First-principles data

TiFe2Al (P4/mmm) | BEEF-vdW | density of electronic states g(E) within roughly 0.2 eV on either side of the Fermi level: 0.949 states/eV per atom | Fermi velocity averaged over the Fermi surface: 2.378 10⁵ m/s | spin polarization near the Fermi level: -57.08 % | maximum local spin moment: 0.455 μ_B | magnetocrystalline anisotropy energy (positive for an easy axis): 0.008 meV atom⁻¹ | Ku: 0.109 MJ/m³
MnPd5Sb (P4/mmm) | GGA-PBEsol | density of electronic states g(E) within roughly 0.2 eV on either side of the Fermi level: 0.315 states/eV per atom | spin polarization near the Fermi level: 48.20 % | maximum local spin moment: 3.897 μ_B | magnetocrystalline anisotropy energy (positive for an easy axis): 0.000 meV atom⁻¹ | Ku: 0.004 MJ/m³ | orbital contribution to the magnetic moment of the most magnetic element: 0.014 μ_B
MoIr3 (P63/mmc) | BLYP (remark: doubtful: the average over energy may be far from the value at the Fermi level itself, and can even change the other way) | density of electronic states g(E) within roughly 0.2 eV on either side of the Fermi level: 0.632 states/eV per atom
NbRuCoTi intermetallic (F4̄3m) | LAK (remark: not the ground state) | density of electronic states g(E) within roughly 0.2 eV on either side of the Fermi level: 0.443 states/eV per atom | Fermi velocity averaged over the Fermi surface: 3.181 10⁵ m/s | spin polarization near the Fermi level: 40.24 % | maximum local spin moment: 1.796 μ_B
MnFeCo2Ni4 (Pmm2) | optPBE-vdW | density of electronic states g(E) within roughly 0.2 eV on either side of the Fermi level: 0.941 states/eV per atom | spin polarization near the Fermi level: -28.35 % | maximum local spin moment: 3.171 μ_B
Hf₂MoSe₃Te₃ (P3m1) | TM | density of electronic states g(E) within roughly 0.2 eV on either side of the Fermi level: 0.337 states/eV per atom
Cu3PTe4 (P-43m) | r²SCAN | density of electronic states g(E) within roughly 0.2 eV on either side of the Fermi level: 0.352 states/eV per atom
PbCdTe2 (P4/mmm) | vdW-DF-C09 | density of electronic states g(E) within roughly 0.2 eV on either side of the Fermi level: 0.355 states/eV per atom
Ca5PdCu4 (P4/mmm) | DFT-LDA | density of electronic states g(E) within roughly 0.2 eV on either side of the Fermi level: 0.604 states/eV per atom
L10 FePt (P4/mmm) | PBEsol+SOC | density of electronic states g(E) within roughly 0.2 eV on either side of the Fermi level: 0.678 states/eV per atom | maximum local spin moment: 2.834 μ_B | largest single-atom μ_orb (magnitude): 0.062 μ_B; vs observed: ordered moment 2.8 μB (for Fe, by neutron diffraction, on a bulk sample)
VMoFe (P4/nmm), on the lattice of VCrFe | GGA-PBEsol | density of electronic states g(E) within roughly 0.2 eV on either side of the Fermi level: 0.687 states/eV per atom | spin polarization near the Fermi level: -9.87 % | maximum local spin moment: 1.548 μ_B | magnetocrystalline anisotropy energy (positive for an easy axis): -0.037 meV atom⁻¹ | Ku: -0.512 MJ/m³ | orbital contribution to the magnetic moment of the most magnetic element: 0.029 μ_B
Co₂NiCu₂Al₅ intermetallic (Cm) | r²SCAN+rVV10 | density of electronic states g(E) within roughly 0.2 eV on either side of the Fermi level: 0.504 states/eV per atom
indium manganese germanide (InMnGe) (P4/nmm) | r²SCAN | density of electronic states g(E) within roughly 0.2 eV on either side of the Fermi level: 0.390 states/eV per atom | spin polarization near the Fermi level: -30.94 % | maximum local spin moment: 3.683 μ_B
AgPd₂Zn intermetallic (P4/mmm), initial space group P4/mmm | optB88-vdW | density of electronic states g(E) within roughly 0.2 eV on either side of the Fermi level: 0.250 states/eV per atom | shear modulus (VRH average): 40.02 GPa | aggregate Young's modulus Y (VRH): 108.9 GPa | energy per atom referenced to the Fm3̄m structure: -51.68 meV atom⁻¹ | Poisson's ratio from the Hill-averaged bulk and shear moduli: 0.361 | isotropic aggregate VP: 4.231 km/s
Pu₂Pt₂Ga intermetallic (P4/mbm) | HISS (remark: not the ground state) | density of electronic states g(E) within roughly 0.2 eV on either side of the Fermi level: 0.492 states/eV per atom | spin polarization near the Fermi level: -4.46 % | maximum local spin moment: 4.711 μ_B
Lu₅Se₄P (I4/mmm) | WC | density of electronic states g(E) within roughly 0.2 eV on either side of the Fermi level: 0.362 states/eV per atom